Rh2Ni3Al10 in P4/mmm / PET-OMat-S (machine-learned potential) / volume: 15.9 Å³/atom
wurtzite lithium iodide, (0001) plane strained biaxially by -1.5% / PET-MAD-S 1.6 (machine-learned potential) / volume: 32.2 Å³/atom; vs experiment: unstrained LiI (Fm-3m): volume 27.00 Å³/atom (diffraction)
Ba3V2MoO9 in P1 / r2SCAN meta-GGA / largest spin moment on one atom: 1.760 μB
BaFe2HfO6 in R32 / DFT (PBEsol) (remark: doubtful) / spin polarisation near the Fermi level: -65.79 %
CaCdF4 in Cmmm / DFT (PBE) (remark: doubtful) / hole mass (harmonic mean over directions): 2.542 m_e
SnGeSiN4 in P21/m / HSE06@PBE / calculated band gap: 3.29 eV
InAl2P3 in Imm2 / DFT (PBE) / bulk modulus: 75 GPa
Pb3ZnTaP4 in P-43m, P = 8 GPa / WC / volume: 23.9 Å³/atom
ScGe2SbSe5 in P3m1, -1.5% strain applied along the [1-100] axis / rev-vdW-DF2 / calculated smallest direct gap: 0.660 eV
Ga3AlAs4 in P3m1, (0001) plane strained biaxially by +1.5% / optB88-vdW / calculated smallest direct gap: 0.376 eV; vs experiment: Ga0.75Al0.25As (alloy, F-43m): band gap 1.81 eV (film, 300 K, direct, reflectivity)
rutile cobalt difluoride, (001) plane strained biaxially by -1.6% / r²SCAN+rVV10 / net magnetic moment: 1.00 μB/atom
tungsten monophosphide (WP) in P-6m2 / revPBE / density of states within about 0.2 eV of the Fermi level: 0.405 states/eV per atom / mean Fermi velocity: 6.507 10⁵ m/s
tetragonal Ruddlesden-Popper Sr3Hf2O7 in I4/mmm, -2.4% strain applied along the [110] axis / DFT (PBE) / calculated band gap: 3.70 eV
Hf3Zr4N7 in C2/m, +3% (100) biaxial strain, out-of-plane dimension fixed / DFT (PBE) / mean distance to the nearest neighbour: 2.307 Å / shortest distance from N to its first shell of neighbours: 2.282 Å / longest distance from N to its first shell of neighbours: 2.388 Å
magnesium orthogermanate (Mg2GeO4) in P-3m1, (0001) plane strained biaxially by +0.5% / HSE06@PBE / calculated band gap: 5.10 eV; vs experiment: Mg2GeO4 (spinel, Fd-3m): optical gap 5.1 eV (film, spectroscopic ellipsometry)
In2SeS in P-6m2 / PET-OMat-S+D3(BJ) (machine-learned potential) (remark: without LO-TO splitting) / highest zone-center phonon frequency: 271 cm-1
Pt2NCl in P-4m2 / SCAN / calculated band gap: 0.00 eV
Ge5Si in Imm2 / r²SCAN0 / calculated band gap: 1.79 eV
Pd2BC2 in I4/mmm / DFT (PBE) / formation energy: 0.76 eV/atom
AlSbTe3, 2D sheet / DFT (PBEsol) / calculated smallest direct gap: 1.075 eV
Hf2ZrTiO8 in Pm, (001) plane strained biaxially by +3% / DFT (PBEsol) / volume: 11.3 Å³/atom
ZrSiC2 in P6_3mc / MACE-MPA-0 (machine-learned potential) (remark: without LO-TO splitting) / highest zone-center phonon frequency: 659 cm-1
CuGe2SnO5 in P3m1 / LDA+U / density of states within about 0.2 eV of the Fermi level: 0.198 states/eV per atom
Sn2SSe in P4/mmm, +0.8% strain applied along the [100] axis / r2SCAN meta-GGA (remark: without LO-TO splitting) / highest zone-center phonon frequency: 95 cm-1